Crystal; Space group; System; Method; Remark; Result; expt.
Fe₂IrPd₈; C2/m, #12; -; MACE-MPA-0 (machine-learned potential); -; volume 14.8 Å³ per atom; -
C₃H₅ClN₂S; P2₁/c, #14; -; OFR2; doubtful; hole effective mass (harmonic mean over directions) 5.091 m_0; -
AuIn₄; I4₁/a, #88; -; PBEsol; -; density of electronic states g(E) within roughly 0.2 eV on either side of the Fermi level 0.410 states/eV per atom; -
Bi₂Ca₄O₂Pb; Pmm2, #25; -; PBEsol; -; formation energy from the elements -1.56 eV/atom; -
AsGa₄PSb₂; Amm2, #38; -; r²SCAN+rVV10; -; "hole effective mass (harmonic mean over directions) 0.077 m_0; 50th-percentile optical transition energy 3.722 eV"; -
CrIr; P4/mmm, #123; -; LDA; -; total magnetic moment per atom 0.00 μ_B/atom; -
C10H5ClF2P2OS; P-1; -; mTASK; doubtful; hole effective mass (harmonic mean over directions) 3.393 m_0; -
GeLi₂MgTe₄; I-4, #82; -; PBEsol; -; volume 30.7 Å³ per atom; -
ZnLuAlSe4; I-4; at 1 GPa; PBEsol; -; "lattice parameter a 6.436 Å; lattice parameter c 7.773 Å; mass density 6.016 g/cm3; mean NN distance 2.447 Å; shortest Se–X distance (X in the first shell) 2.387 Å; longest Se bond length in the first coordination shell 2.781 Å"; -
O₄Pb₂Ta; I4/mmm, #139; -; MACE-MPA-0 (machine-learned potential); doubtful: the cell is unstable against strain in DFT; "second-order elastic constant C11 225.2 GPa; second-order elastic constant C12 73.06 GPa; second-order elastic constant C13 74.54 GPa; second-order elastic constant C33 143.0 GPa; second-order elastic constant C44 -20.74 GPa"; -
Ca2YTe3; P-3m1; -; PBEsol; -; wavenumber of the lowest-lying optical phonon at the Brillouin zone centre (negative if imaginary) 73.45 cm-1; -
NbIr2Co; P4/mmm; -; PBEsol; -; bulk modulus K 315 GPa; -
Ta8Ru3Mg; P4/mmm; -; PBEsol; -; calculated VBM–CBM gap 0.00 eV; -
AuCaIr; Imma, #74; -; PET-OMat-S (machine-learned potential); without LO-TO splitting; ω_max(Γ) 205 cm-1; -
Bi₂GeTe₄; R-3m, #166; -1% (10-10) biaxial strain; vdW-DF-C09; -; volume 31.4 Å³ per atom; unstrained Bi2GeTe4 (R-3m): volume 29.61 Å³/atom (diffraction)
Co2Au10InSn3; Cm; no spin; LDA; -; density of electronic states g(E) within roughly 0.4 eV on either side of the Fermi level 0.597 states/eV per atom; -
FeHf₃Ir₂; P4/mmm, #123; +2.4% (001) biaxial strain; LDA; -; "spin polarisation of the electronic states near the Fermi level 26.37 %; maximum spin magnetic moment on a single atom 0.882 μ_B"; -
CuFe; P4/mmm, #123; -; PBEsol; -; formation energy from the elements 0.17 eV/atom; CuFe (alloy, Fm-3m): formation enthalpy 25.99 kJ/mol, or 0.1347 eV/atom (DSC heat of decomposition into Fe and Cu)
Sr2CaMgCu4As4; C2/m; -; r²SCAN; -; volume 20.2 Å³ per atom; -
BaHLaS₂; P4/nmm, #129; keeping the BaLaS₂F lattice; PBEsol; -; density of electronic states g(E) within roughly 0.2 eV on either side of the Fermi level 0.612 states/eV per atom; -
C₆H₁₅Cl₃CuN₂O; Pna2₁, #33; external pressure of 1 GPa; rVV10; without LO-TO splitting; ω_max(Γ) 3227 cm-1; -
Cu₈GeSn; P422, #89; +0.5% axial strain in the [110] direction; r²SCAN; -; "lattice parameter a 4.891 Å; lattice parameter c 5.885 Å; mass density 8.252 g/cm3; mean NN distance 2.431 Å; shortest Cu–X distance (X in the first shell) 2.387 Å; longest Cu bond length in the first coordination shell 2.761 Å"; -
SrCaSiO₄ (calcium strontium orthosilicate); Cmcm, #63; -; rigid-ion Morse (force field); doubtful: it relaxed to a cell whose proportions differ from the given one's by over 8%; volume 11.8 Å³ per atom; SrCaSiO4 (Pna21): volume 13.21 Å³/atom (diffraction)
In₂O₆PtSn; R3, #146; -; SevenNet-l3i5 (machine-learned potential); -; wavenumber of the lowest-lying optical phonon at the Brillouin zone centre (negative if imaginary) 48.15 cm-1; -
Lu2S3; Pnma; -2% uniaxial strain along [001]; HSE06; -; calculated VBM–CBM gap 1.49 eV; unstrained Lu2S3 (corundum, R-3c): band gap 3.18 eV
AuS₃SrY; P2₁/m, #11; -; HSE06; -; calculated VBM–CBM gap 1.00 eV; -
C₂N₂NiSSe; Cm, #8; two-up, one-down spin sequence; HSE06; -; maximum spin magnetic moment on a single atom 1.535 μ_B; -
Ti4AlSiC2; P-6m2; -; PBEsol; -; formation energy from the elements -0.83 eV/atom; -
Nb2WMo; P4/mmm; -; PBEsol; without LO-TO splitting; ω_max(Γ) 268 cm-1; -
Ga2Al4P5As; P3m1; -1.5% biaxial strain in the (0001) plane; DD-RSH-CAM; -; "strong optical absorption onset E_onset at 10 μm⁻¹ 3.821 eV; power reflection coefficient at 589 nm 24.55 %; refractive index at a wavelength of 589 nm 2.965; extinction coefficient k at 589 nm 0.000; refractive index at a wavelength of 193 nm 2.286; extinction coefficient k at 193 nm 2.987"; -
C6H16O14; P-1; -; r²SCAN; -; electron effective mass 0.68 m_0; -
CuO₈Zn₇; P4/mmm, #123; -1% (110) biaxial strain; r²SCAN; -; volume 9.6 Å³ per atom; -